First-principles data

PtGeO$_{2}$ [R$\bar{3}$m] / r2SCAN / density: 10.14 g/cm³ / mean distance to the nearest neighbour: 2.042 Å / lattice constant a: 3.017 Å / lattice constant c: 18.68 Å / mean distance from the Ge site to its 6 nearest neighbours: 2.035 Å
SnSi$_{7}$ [P$\bar{4}$3m] / PBEsol / density: 3.031 g/cm³ / mean distance to the nearest neighbour: 2.395 Å / lattice constant a: 5.569 Å / mean distance from Sn to its 4 nearest neighbours: 2.526 Å / mean distance from Si to its 4 nearest neighbours: 2.397 Å
hexagonal TaB$_{2}$ / PBEsol / density: 12.39 g/cm³ / mean distance to the nearest neighbour: 1.997 Å / lattice constant a: 3.089 Å / lattice constant c: 3.285 Å / mean distance from the Ta site to its 12 nearest neighbours: 2.425 Å; vs observed: density = 12.54 g/cm³, a = 3.065, c = 3.283 Å (C32, 73 at% B, quenched)
CoGe [Pm$\bar{3}$m] / PBEsol / density: 9.119 g/cm³ / mean distance to the nearest neighbour: 2.497 Å / lattice constant a: 2.883 Å / mean distance from the Ge site to its 8 nearest neighbours: 2.497 Å; vs observed: CoGe (Ni3Sn4 type, C2/m): density = 8.24 g/cm³ (pycnometric)
LuNi2Ge2 [I4/mmm] / r2SCAN / density: 9.414 g/cm³ / mean distance to the nearest neighbour: 2.475 Å / lattice constant a: 3.993 Å / lattice constant c: 9.682 Å / mean distance from the Ge site to its 5 nearest neighbours: 2.352 Å
TaCuNiAl [P4mm] / PBEsol / density: 10.39 g/cm³ / mean distance to the nearest neighbour: 2.522 Å / lattice constant a: 2.839 Å / lattice constant c: 6.547 Å / mean distance from the Cu site to its 14 nearest neighbours: 2.781 Å
SrLaBi [Imm2] / r2SCAN / density: 6.570 g/cm³ / mean distance to the nearest neighbour: 3.407 Å / lattice constant a: 4.883 Å / lattice constant b: 4.980 Å / lattice constant c: 18.10 Å / mean distance from Sr to its 5 nearest neighbours: 3.508 Å
AgCuAl [P3m1] / PBEsol / density: 7.555 g/cm³ / mean distance to the nearest neighbour: 2.593 Å / lattice constant a: 2.811 Å / lattice constant c: 6.371 Å / mean distance from the Ag site to its 12 nearest neighbours: 2.778 Å
SrAl$_{4}$ [I4/mmm] / r2SCAN / density: 2.934 g/cm³ / mean distance to the nearest neighbour: 2.798 Å / lattice constant a: 4.440 Å / lattice constant c: 11.23 Å / mean distance from the Al site to its first shell of neighbours: 2.672 Å; vs observed: density = 2.948 g/cm³ (X-ray density), a = 4.459 Å
A15 V$_{3}$Si [Pm$\bar{3}$n] / PBEsol / density: 5.970 g/cm³ / mean distance to the nearest neighbour: 2.394 Å / lattice constant a: 4.652 Å / mean distance from the Si site to its 12 nearest neighbours: 2.600 Å; vs observed: density = 5.74 g/cm³ (cubic, theoretical density), a = 4.725 Å (Cr3Si type, alloy containing 0.29 at.% B)
3R-CaGe$_{2}$ [R$\bar{3}$m] / PBEsol / density: 4.385 g/cm³ / mean distance to the nearest neighbour: 2.711 Å / lattice constant a: 3.949 Å / lattice constant c: 15.59 Å / mean distance from the Ge site to its 3 nearest neighbours: 2.535 Å
LaIn$_{3}$ [Pm$\bar{3}$m], +1.5% strain applied along the [110] axis / PBEsol / density: 7.645 g/cm³ / mean distance to the nearest neighbour: 3.318 Å / shortest distance from In to its first shell of neighbours: 3.318 Å / longest distance from In to its first shell of neighbours: 3.377 Å / mean transverse strain: -0.363 %
cubic BaCl2 [Fm-3m] / PBEsol / density: 3.638 g/cm³ / mean distance to the nearest neighbour: 3.137 Å / lattice constant a: 7.244 Å / mean distance from the Ba site to its 8 nearest neighbours: 3.137 Å; vs observed: a = 7.34 Å (fluorite); BaCl2 (α, Pnma): density = 3.86 g/cm³
GaAl$_{2}$PSb$_{2}$ [Cm] / PBEsol / density: 4.271 g/cm³ / mean distance to the nearest neighbour: 2.467 Å / lattice constant a: 13.86 Å / lattice constant b: 4.181 Å / lattice constant c: 5.903 Å / β of the conventional cell: 115.2 °
Al$_{2}$PN [P$\bar{4}$m2] / PBEsol / density: 2.783 g/cm³ / mean distance to the nearest neighbour: 2.059 Å / lattice constant a: 3.478 Å / lattice constant c: 4.881 Å / mean distance from the N site to its 4 nearest neighbours: 1.982 Å
NbRuCo$_{2}$ [P4/mmm] / PBEsol / density: 10.35 g/cm³ / mean distance to the nearest neighbour: 2.603 Å / lattice constant a: 3.691 Å / lattice constant c: 3.671 Å / mean distance from the Nb site to its 12 nearest neighbours: 2.605 Å
Sr2MoWO8 [I-4] / PBEsol / density: 5.583 g/cm³ / mean distance to the nearest neighbour: 1.916 Å / lattice constant a: 5.405 Å / lattice constant c: 11.87 Å / mean distance from Mo to its 4 nearest neighbours: 1.778 Å / mean distance from W to its 4 nearest neighbours: 1.797 Å
scheelite-type SrWO$_{4}$ / PBEsol / density: 6.407 g/cm³ / mean distance to the nearest neighbour: 1.925 Å / lattice constant a: 5.418 Å / lattice constant c: 11.85 Å / mean distance from the Sr site to its 8 nearest neighbours: 2.577 Å; vs observed: density = 6.354 g/cm³ (scheelite), a = 5.4 Å (tetragonal)
ZrWGe2 [P-6m2] / r2SCAN / density: 9.424 g/cm³ / mean distance to the nearest neighbour: 2.571 Å / lattice constant a: 3.937 Å / lattice constant c: 5.517 Å / mean distance from the Ge site to its 7 nearest neighbours: 2.636 Å
AgAuSn [I4/mmm] / PBEsol / density: 11.91 g/cm³ / mean distance to the nearest neighbour: 2.768 Å / lattice constant a: 4.100 Å / lattice constant c: 14.05 Å / mean distance from the Ag site to its 12 nearest neighbours: 2.948 Å
NaPF6 [Fm-3m] / r2SCAN / density: 2.432 g/cm³ / mean distance to the nearest neighbour: 1.694 Å / shortest distance from F to its first shell of neighbours: 1.615 Å / longest distance from F to its first shell of neighbours: 1.615 Å; vs observed: density = 2.369 g/cm³ (298 K)
K$_{7}$NaS$_{4}$ [P$\bar{4}$3m] / PBEsol / density: 1.850 g/cm³ / mean distance to the nearest neighbour: 3.114 Å / lattice constant a: 7.252 Å / mean distance from Na to its 4 nearest neighbours: 3.059 Å / mean distance from K to its 4 nearest neighbours: 3.153 Å
B2 MgY [Pm-3m] / PBEsol / density: 3.539 g/cm³ / mean distance to the nearest neighbour: 3.256 Å / lattice constant a: 3.759 Å / mean distance from the Y site to its 8 nearest neighbours: 3.256 Å; vs observed: a = 3.796 Å (experiment quoted from Pearson's Handbook)
Zn2TeSe [P-4m2] / PBEsol / density: 5.576 g/cm³ / mean distance to the nearest neighbour: 2.507 Å / mean distance from Se to its 4 nearest neighbours: 2.476 Å / mean distance from Te to its 4 nearest neighbours: 2.600 Å
β-Cu$_{3}$Sb / r2SCAN / density: 8.819 g/cm³ / mean distance to the nearest neighbour: 2.673 Å / lattice constant a: 6.173 Å / mean distance from the Cu site to its 8 nearest neighbours: 2.673 Å; vs observed: a = 6.01 Å (D0_3 (BiF3 type))
CuAlTe2 [I-42d] / PBEsol / density: 5.334 g/cm³ / mean distance to the nearest neighbour: 2.574 Å / lattice constant a: 6.001 Å / lattice constant c: 11.95 Å / mean distance from the Al site to its 4 nearest neighbours: 2.639 Å; vs observed: density = 5.5 g/cm³ (chalcopyrite), a = 5.976, c = 11.8 Å (chalcopyrite, 298 K)
PdAuCu$_{6}$ [Fm$\bar{3}$m] / PBEsol / density: 11.36 g/cm³ / mean distance to the nearest neighbour: 2.605 Å / lattice constant a: 7.369 Å / mean distance from Au to its 12 nearest neighbours: 2.605 Å / mean distance from Pd to its 12 nearest neighbours: 2.605 Å
Hf$_{2}$VTiN$_{4}$ [I4/mmm] / PBEsol (remark: not the ground state) / density: 10.26 g/cm³ / mean distance to the nearest neighbour: 2.169 Å / lattice constant a: 4.370 Å / lattice constant c: 8.679 Å / mean distance from the V site to its 6 nearest neighbours: 2.181 Å
LaCu$_{2}$Si$_{2}$ [I4/mmm] / PBEsol / density: 6.444 g/cm³ / mean distance to the nearest neighbour: 2.553 Å / lattice constant a: 4.112 Å / lattice constant c: 9.819 Å / mean distance from the La site to its 16 nearest neighbours: 3.176 Å; vs observed: a = 4.152, c = 9.932 Å (ThCr2Si2 type, powder, 300 K, X-ray diffraction)
antifluorite Rb$_{2}$S / r2SCAN / density: 2.870 g/cm³ / mean distance to the nearest neighbour: 3.366 Å / lattice constant a: 7.774 Å / mean distance from the S site to its 8 nearest neighbours: 3.366 Å; vs observed: density = 2.9 g/cm³, a = 7.65 Å (antifluorite)
ZnCu$_{2}$Ge [Fm$\bar{3}$m] / r2SCAN / density: 8.226 g/cm³ / mean distance to the nearest neighbour: 2.590 Å / lattice constant a: 5.982 Å / mean distance from the Zn site to its 8 nearest neighbours: 2.590 Å
Cs$_{4}$IBr$_{3}$ [Im$\bar{3}$m] / PBEsol / density: 4.606 g/cm³ / mean distance to the nearest neighbour: 3.746 Å / lattice constant a: 8.652 Å / mean distance from Br to its 8 nearest neighbours: 3.746 Å / mean distance from I to its 8 nearest neighbours: 3.746 Å